Computed values

Crystal, Space group, Functional, Average volume per atom [Å³ per atom], experimental value
trigonal MoW2S4Se2, P-3m1, r²SCAN+rVV10, 18.9, -
orthorhombic C2N2Se, Cmce, r²SCAN+rVV10, 20.2, C2N2Se (Pbca): volume 20.38 Å³/atom (diffraction)